Computed values

BaHgSe2 (Pmc21, No. 26) (using the r2SCAN-rVV10 relaxed structure) was studied in GLLB-SC, where its calculated band gap equals 1.66 eV. When it is measured, the band gap is 1.56 eV (optical diffuse reflectance spectroscopy).
rutile MgF2 (P42/mnm) was studied in vdW-DF3-opt2, where its bulk modulus equals 98 GPa. Experimentally, it has a bulk modulus of 101.9 GPa (adiabatic).
Within revPBE+D3, rock-salt LaP (Fm-3m) is found to have a formation energy of -1.57 eV/atom. Experiment gives it a formation enthalpy of -72.2 kcal/mol, or -1.57 eV/atom (NaCl type).
Within r2SCAN, CaAlSiN3 (Cc) is found to have a calculated least direct gap of 3.84 eV. In the lab, CaAlSiN3 (orthorhombic, Cmc21) shows a band gap of 4.91 eV.
orthorhombic palladium disulfide was studied in rev-vdW-DF2, where its formation energy equals -0.32 eV/atom. Experimentally, it has a formation enthalpy of -78 kJ/mol (give or take 0.044, at 298 K).
Within optB86b-vdW, Ag2In2GeSe6 (Cc, No. 9) is found to have a volume of 26.2 Å³/atom. In the lab, it shows a volume of 25.76 Å³/atom (diffraction).
Within r2SCAN0, tetragonal potassium tetrahydridoborate is found to have a calculated band gap of 8.38 eV.
Within PBEsol, FeTe2O5Br (P21/c, No. 14) is found to have a lattice constant a of 13.265 Å, a lattice constant b of 6.588 Å, a lattice constant c of 14.166 Å and a cell angle β of 107.82 degrees.
Sr2Si5N8 (Pmn21, No. 31) was studied in HSE06, where its volume equals 12.1 Å³/atom.
zinc selenite (Pbca, No. 61) was studied in r2SCAN, where its volume equals 13.5 Å³/atom. When it is measured, the volume is 13.40 Å³/atom (diffraction).
Within PBE0, 1T-titanium(IV) selenide is found to have a lattice constant a of 3.552 Å and a lattice constant c of 6.699 Å. As measured, it has a = 3.54 Å (CdI2 type).
YNiAl (P-62m, No. 189) was studied in revPBE+D3, where its formation energy equals -0.60 eV/atom.
antifluorite dilithium telluride was studied in r2SCAN+rVV10, where its calculated least direct gap equals 3.82 eV.
Within vdW-DF-cx, EuIr2Si2 (I4/mmm, No. 139) is found to have a lattice constant a of 4.083 Å and a lattice constant c of 10.072 Å. Measurements on EuIr2Si2 (I4/mmm) find a = 4.066, c = 10.022 Å (10 K, synchrotron powder diffraction).
corundum-type chromium sesquioxide was studied in revPBE+D3, where its lattice constant a equals 4.917 Å and its lattice constant c equals 13.740 Å. When it is measured, a = 4.954, c = 13.584 Å (hexagonal).
beta1-trinickel silicide was studied in B3LYP, where its lattice constant a equals 3.511 Å. In experiments on it, a = 3.504 Å.